DFT results

Q: What does r2SCAN+D4 give for AlN (+2% biaxial strain in the (0001) plane) (remark: without LO-TO splitting)?
A: The highest zone-center phonon is 731 cm-1.
Measurements on AlN (F-43m) find a highest zone-centre phonon of 646 cm⁻¹ (film, infrared spectroscopic ellipsometry).

Q: What does MACE-MPA-0 (machine-learned potential) give for Li₂TaNbS₆ (Pmc2₁)?
A: The shear modulus (Hill average) is 16.02 GPa and the Young's modulus (Hill average) is 40.76 GPa.

Task: estimate the PBE result for monoclinic Li₂ZrO₃ (remark: doubtful).
Answer: hole mass (harmonic mean over directions) 1.492 m_e

Q: What does r2SCAN+D3(BJ)-ATM give for Mo₂SSe₃ (P-3m1) (P-3m1 order with 5% unlike pairs)?
A: The energy relative to the P3m1 order is 1.104 meV/atom.

Task: estimate the r2SCAN result for CaZn2Cu3 (Cmmm) (+3% uniaxial strain along [100], other dimensions held) (remark: doubtful: the k-mesh, or the interpolation on it, may be too coarse).
Answer: density of states within about 0.2 eV of the Fermi level 0.427 states/eV per atom

Q: What does GW (G₀W₀@PBE) give for ZrI₄ (P-43m)?
A: The calculated band gap is 4.44 eV.

Task: estimate the r2SCAN+rVV10 result for delafossite AgInO2 (R-3m).
Answer: shear modulus (Hill average) 29.32 GPa, Young's modulus (Hill average) 81.87 GPa, elastic constant C11 184.8 GPa, elastic constant C12 78.96 GPa and elastic constant C13 92.06 GPa

Task: estimate the LDA (VWN) result for PbGe (I-4m2).
Answer: density of states within about 0.2 eV of the Fermi level 0.506 states/eV per atom and mean Fermi velocity 11.72 10⁵ m/s

Q: What does PBE+U give for NaLiNi₂O₄ (Imma)?
A: The largest spin moment on one atom is 1.680 μB.

Q: What does PBE give for Zr₂MoSnTe₈ (P2/m)?
A: The mean distance from the Mo site to its 6 nearest neighbours is 2.780 Å.

Task: estimate the LDA result for SnGeTe₂ (R-3m) (+0.8% biaxial strain in the (0001) plane).
Answer: energy relative to the unstrained cell 1.038 meV/atom and mean in-plane stress, positive in tension 0.721 GPa

Task: estimate the PBE+D3(BJ) result for WMoS₄ (P-6m2) (+1.5% biaxial strain in the (0001) plane).
Answer: hole mass (harmonic mean over directions) 0.620 m_e, energy relative to the unstrained cell 6.639 meV/atom and mean in-plane stress, positive in tension 4.168 GPa

Q: What does HSE06 give for cubic ZnIn₂S₄?
A: The calculated smallest direct gap is 2.608 eV.
When ZnIn2S4 (hexagonal, P63mc) is measured, the band gap is 2.4 eV (powder, UV-vis diffuse reflectance).

Q: What does MACE-MPA-0 (machine-learned potential) give for InScAl₂O₆ (I-42m) (remark: without LO-TO splitting)?
A: The highest zone-center phonon is 840 cm-1.

Task: estimate the PET-MAD-S 1.6 (machine-learned potential) result for InAl₆Sb₅As₂ (Imm2).
Answer: bulk modulus 54 GPa

Task: estimate the PBEsol result for RhCo₂ (P-3m1) (remark: without LO-TO splitting).
Answer: highest zone-center phonon 291 cm-1

Q: What does PBE give for hexagonal CsMgCl3 (P63/mmc) (+0.75% uniaxial strain along [0001])?
A: The calculated band gap is 5.09 eV.
In experiments on unstrained CsMgCl3 (P63/mmc), the band gap is 8.5 eV.

Task: estimate the GFN1-xTB (tight binding) result for WMoS3Se (Cm) (+3% biaxial strain in the (100) plane).
Answer: electron effective mass 0.68 m_e

Q: What does PBEsol give for Ta₃VO₁₀ (Pm) (at 15 GPa) (remark: doubtful)?
A: The electron effective mass is 2.03 m_e.

Q: What does GLLB-SC give for SnGe₂C₃ (Cm) (remark: doubtful)?
A: The electron effective mass is 0.33 m_e.

Q: What does PBEsol give for Sr₃Al₂Sn₂ (Immm) (+3% biaxial strain in the (001) plane)?
A: The density of states within about 0.2 eV of the Fermi level is 0.327 states/eV per atom, the energy relative to the unstrained cell is 13.83 meV/atom and the mean in-plane stress, positive in tension is 2.268 GPa.

Q: What does PBE give for GaAlO₃ (R-3) (-1% uniaxial strain along [11-20])?
A: The lattice constant a is 4.925 Å, the lattice constant c is 13.41 Å, the density is 5.152 g/cm³, the mean distance to the nearest neighbour is 1.890 Å, the shortest distance from Al to its first shell of neighbours is 1.877 Å and the longest distance from Al to its first shell of neighbours is 1.978 Å.

Task: estimate the PBEsol result for HfZr₂N₃ (P-6m2).
Answer: lattice constant a 3.148 Å, lattice constant c 16.27 Å, density 9.587 g/cm³, mean distance to the nearest neighbour 2.263 Å, shortest distance from Hf to its first shell of neighbours 2.257 Å and longest distance from Hf to its first shell of neighbours 2.260 Å

Task: estimate the PBEsol result for PbCaZr₂O₆ (P4/mmm) (remark: doubtful).
Answer: hole mass (harmonic mean over directions) 1.831 m_e